DFT results

[DFT (r2SCAN)] CeAc2O5 (R-3m): computed min. direct gap = 2.16 eV
[hybrid DFT (HSE06)] hexagonal La2Cu3As3 (P6322): computed min. direct gap = 0.82 eV
[hybrid DFT (HSE06)] ZnO (P63mc): computed min. direct gap = 2.46 eV; vs observed: ZnO (adamantine, P63mc): band gap 3.3 eV (300 K)
[hybrid DFT (HSE06)] orthorhombic Pr6O6S5 (Amm2) (remark: 4f levels left out): computed min. direct gap = 2.82 eV
[hybrid DFT (HSE06)] LiTaWO6 (R3): computed min. direct gap = 4.50 eV
[hybrid DFT (HSE06)] monoclinic Sr3Sn4S7 (Cm): computed min. direct gap = 1.17 eV
[hybrid DFT (HSE06)] cubic CsCuTeS3 (P213): computed min. direct gap = 2.79 eV
[r2SCAN+rVV10] tetragonal RbMgP (P4/nmm): computed min. direct gap = 2.20 eV
[hybrid DFT (HSE06)] tetragonal Sr3AlO4F (I4/mcm): computed min. direct gap = 6.42 eV
[DFT (r2SCAN)] hexagonal AuInO2 (P63/mmc): computed min. direct gap = 1.38 eV
[hybrid DFT (HSE06)] trigonal Mg3Zn4Ge4TeO18 (P3): computed min. direct gap = 4.60 eV
[hybrid DFT (HSE06)] trigonal BiCuTe2 (P3m1): computed min. direct gap = 1.04 eV
[DFT (r2SCAN)] K2NiF4-type K2MgF4: computed min. direct gap = 7.66 eV
[hybrid DFT (HSE06)] rock-salt BaSe: computed min. direct gap = 3.04 eV; vs observed: smallest direct gap 3.66 eV (NaCl type, single crystal, 2 K, direct gap at X point)
[HSE06+D3] PbBiO2Br (Cmcm): computed min. direct gap = 3.02 eV, mass density = 8.90 g/cm³, signed distance to the hull of all other phases (positive above) = -73 meV/atom; vs observed: PbBiO2Br (alloy, I4/mmm): band gap 2.47 eV (optical absorption edge)
[HSE06+D3] monoclinic Cu2Al2SeS3 (Pm): computed min. direct gap = 2.51 eV, mass density = 3.96 g/cm³, signed distance to the hull of all other phases (positive above) = 24 meV/atom